First-principles data

In experiments on BiTeCl (P63mc), the band gap is 0.77 eV (an absorption edge that doping may raise slightly, at 5 K, by infrared transmission, on thin flakes). Within GW (G0W0@PBE), BiTeCl (P63mc) (+4.5% biaxial strain in the (0001) plane) is found to have a calculated band gap E$_g$ of 1.30 eV.
Sr$_3$GaNbO$_7$ (I4mm) (biaxially strained by -2% in the (001) plane) was studied in GGA-PBEsol, where its cell volume per atom equals 13.2 Å³/atom.
ordered PtPdGe$_{0.5}$Si$_{0.5}$ (Cm) (ε_[010] = +1.2%, uniaxial) was studied in GGA-PBEsol, where its cell volume per atom equals 15.8 Å³/atom.
YAl$_3$O$_6$ (R3) was studied in MACE-MPA-0 (machine-learned potential), where its G$_H$ equals 97.02 GPa, its VRH-averaged elastic modulus E equals 247.6 GPa, its elastic modulus C$_{11}$ equals 359.4 GPa, its elastic modulus C$_{12}$ equals 151.3 GPa, its elastic modulus C$_{13}$ equals 91.15 GPa and its elastic modulus C$_{33}$ equals 294.1 GPa.
ZrNbGe$_2$Si$_2$ (C2) was studied in r²SCAN (remark: doubtful: it includes the strain energy of another functional's geometry), where its formation enthalpy equals -0.45 eV/atom.
In$_4$Ga$_3$P$_2$As$_5$ (R3m) (biaxially strained by +2.4% in the (0001) plane) was studied in MACE-MPA-0 (machine-learned potential), where its cell volume per atom equals 27.3 Å³/atom.
TiYAl$_2$O$_6$ (P4/mmm) (at 20 gigapascals) was studied in GGA-PBE, where its cell volume per atom equals 9.1 Å³/atom.
monoclinic HfO$_2$ (P2$_1$/c) (at 6 gigapascals) was studied in WC (remark: doubtful), where its reciprocal of the direction-averaged inverse hole effective mass equals 1.666 m_0.
ordered W$_{0.75}$Mo$_{0.25}$Se$_2$ (Pmm2) (at 1.5 gigapascals) was studied in PBE+D3(BJ), where its unit-cell edge length a equals 3.264 Å, its b-axis lattice constant equals 12.56 Å, its cell parameter along the c axis equals 5.654 Å, its ρ equals 9.163 g/cm3, its average nearest-neighbour interatomic distance equals 2.528 Å and its minimum distance from Se to its nearest neighbors equals 2.524 Å.
CrTaO$_4$ (I4$_1$md) (ferromagnetic) was studied in PBE+U, where its highest spin moment of any atom equals 2.819 μ_B.
Within GGA-PBE, Ba$_4$InNbO$_8$ (C2/m) (biaxially strained by +1% in the (100) plane) is found to have a calculated smallest direct gap of 2.941 eV.
Within GGA-PBE, ordered GaTe$_{0.5}$S$_{0.5}$ (R$\bar{3}$m) (remark: doubtful: it includes the strain energy of another functional's geometry) is found to have a formation enthalpy of -0.26 eV/atom.
Within optB86b-vdW, Hf2ZrC3 (I4/mmm) is found to have a formation enthalpy of -1.05 eV/atom.
Within GGA-PBE, L1₁-ordered PtCu (remark: doubtful: it includes the strain energy of another functional's geometry) is found to have a total energy with respect to the Amm2 structure of -208.2 meV/atom.
PtPdSi (P6$_3$/mmc) was studied in optB88-vdW, where its cell volume per atom equals 14.9 Å³/atom.
Within r²SCAN, La$_2$Rh$_2$In (P4/mbm) (cell parameters taken from La$_2$Rh$_2$Cd) is found to have an average nearest-neighbour interatomic distance of 2.907 Å and a ⟨d$_{NN}$⟩ (In site, 4-fold coordination) of 3.008 Å.
In the lab, Co (Fm-3m) shows a volume of 11.17 Å³/atom (diffraction). fcc Co was studied in r²SCAN, where its cell volume per atom equals 10.8 Å³/atom.
Within LDA, ordered Ga$_{0.5}$Al$_{0.5}$N (Pmn2$_1$) (biaxially strained by -0.8% in the (001) plane) is found to have an average electron effective mass of 0.26 m_0.
Within PBE+D3(BJ), SnSi$_5$C$_6$ (R3) (biaxially strained by -0.8% in the (0001) plane) is found to have an average electron effective mass of 0.36 m_0.
TiSi$_3$C$_4$ (P3m1) was studied in GGA-PBEsol, where its average electron effective mass equals 0.44 m_0.
Within GGA-PBEsol, PbZn$_3$S$_4$ (R3m) is found to have a formation enthalpy of -0.64 eV/atom.
Within GGA-PBE, a two-dimensional structure of Sb$_2$S$_3$ (-1% equibiaxial in-plane strain) is found to have a conduction band minimum below the vacuum level of 4.68 eV.
Ag$_2$HCl (R$\bar{3}$m) was studied in SevenNet-l3i5 (machine-learned potential), where its frequency of the lowest Γ-point optical mode (negative values denote imaginary frequencies) equals -669.1 1/cm.
Within BLYP, La$_2$BiAlO$_6$ (I4/m) is found to have an average electron effective mass of 1.00 m_0.